DFT results

We ran DFT-PBEsol on Mn2PdCu3Fe6 [P4/mmm] (remark: doubtful) and found that its volume is 11.3 Å³ per atom.
We ran r2SCAN+D4 on C9H5N [P-1] (at 2 GPa) and found that its volume is 9.6 Å³ per atom. Measurements on C9H5N (P-1) at ambient pressure find a volume of 11.57 Å³/atom (173 K, diffraction).
We ran hybrid DFT (HSE06) on ordered ZnSiP0.5SbAs0.5 [C2] (+1.5% biaxial strain in the (001) plane) and found that its volume is 24.2 Å³ per atom.
We ran hybrid DFT (HSE06) on PbSi4O9 [C2] and found that its volume is 11.1 Å³ per atom.
We ran DFT-PBEsol on Pb4CoRu3La2 [P-4m2] and found that its volume is 22.7 Å³ per atom.
When HfTiTa2Si4 [Pmmm] is calculated with DFT (r2SCAN), the volume is 15.8 Å³ per atom.
When Co2Au2CuSb [P-6m2] is calculated with SevenNet-l3i5 (machine-learned potential), the volume is 15.4 Å³ per atom.
When CaGa2Te4 [P-42m] is calculated with DFT (r2SCAN), the volume is 37.0 Å³ per atom.
We ran PET-OMAD-S+D3(BJ) (machine-learned potential) on As2Se3 [C2/m] (+1% uniaxial strain along [010]) and found that its volume is 21.3 Å³ per atom. In experiments on unstrained As2Se3 (C2/m), the volume is 23.13 Å³/atom (diffraction).
When Ga4SiC4 [P63mc] (-0.75% biaxial strain in the (0001) plane) is calculated with DFT (r2SCAN), the volume is 11.8 Å³ per atom.
We ran DFT (r2SCAN) on CdAlF5 [Immm] and found that its volume is 13.1 Å³ per atom.
When IrGe4 [P3121] (+1% uniaxial strain along [11-20]) is calculated with SevenNet-l3i5 (machine-learned potential), the volume is 18.1 Å³ per atom.
We ran DFT-PBEsol on double perovskite RuLuBa2O6 (started as Fm-3m) and found that its volume is 14.0 Å³ per atom. In the lab, RuLuBa2O6 (Fm-3m) shows a volume of 14.15 Å³/atom (diffraction).
When Na3P [Pm-3m] is calculated with DFT (r2SCAN), the volume is 41.3 Å³ per atom. Experimentally, Na3P (P63/mmc) has a volume of 23.32 Å³/atom (165 K, diffraction).
When CaO2 [I4/mmm] (at 8 GPa) is calculated with AM05, the volume is 11.1 Å³ per atom.
When TaPd [P4/nmm] (-1% uniaxial strain along [100]) is calculated with DFT (LDA), the volume is 15.7 Å³ per atom.
When Nb6W [C2/m] is calculated with PET-OMAD-S (machine-learned potential), the volume is 17.2 Å³ per atom.
When cubic K2TeBr6 (-2% uniaxial strain along [001]) is calculated with hybrid DFT (HSE06), the volume is 35.5 Å³ per atom. Experiment gives unstrained K2TeBr6 (Fm-3m) a volume of 34.47 Å³/atom (diffraction).
We ran DFT-PBEsol on AuFeY2 [P4/mmm] (+1.5% biaxial strain in the (001) plane) and found that its volume is 20.6 Å³ per atom.
When Ni3AgO4 [Fm-3m] is calculated with PBE+U, the volume is 12.9 Å³ per atom.
When MgCdHg2Se4 [P3m1] (-3% biaxial strain in the (0001) plane) is calculated with DFT-PBEsol, the volume is 27.2 Å³ per atom.
We ran MACE-MPA-0 (machine-learned potential) on AgCuY2Se4 [Pm] (+1.2% biaxial strain in the (001) plane) and found that its volume is 25.6 Å³ per atom.
We ran DFT-PBEsol on Ga4Ca3Si2 [C2/m] (-2% uniaxial strain along [100]) and found that its volume is 21.1 Å³ per atom.
When PtNi7 [P4/mmm] is calculated with SevenNet-0 (machine-learned potential), the volume is 11.5 Å³ per atom.
When ZnAu3Y4 [P4/mmm] (-2% biaxial strain in the (001) plane) is calculated with hybrid DFT (HSE06), the volume is 22.6 Å³ per atom.
When ordered Mg2Sn0.5Si0.5O4 [P3m1] (-1% uniaxial strain along [1-100]) is calculated with rigid-ion Morse (force field) (remark: doubtful: this method may have relaxed the cell to another structure than the given one), the volume is 11.6 Å³ per atom.
When RhCu7 [Fm-3m] is calculated with GFN1-xTB (tight binding), the volume is 13.8 Å³ per atom.
We ran r2SCAN+D3(BJ) on ReTiSe2Te2 [C2/m] and found that its volume is 23.3 Å³ per atom.
We ran DFT (r2SCAN) on Rh3Cr [Pm-3m] (+3.6% uniaxial strain along [111]) and found that its volume is 13.9 Å³ per atom.
When ordered La2Os2Al0.5Ga0.5 [C2] is calculated with DFT (r2SCAN), the volume is 22.6 Å³ per atom.
We ran PET-OMat-S (machine-learned potential) on Mn2PdCoFe4 [I4/mmm] and found that its volume is 11.7 Å³ per atom.
When ZnAuAgSiS4 [I-4] is calculated with DFT-PBEsol, the volume is 20.1 Å³ per atom.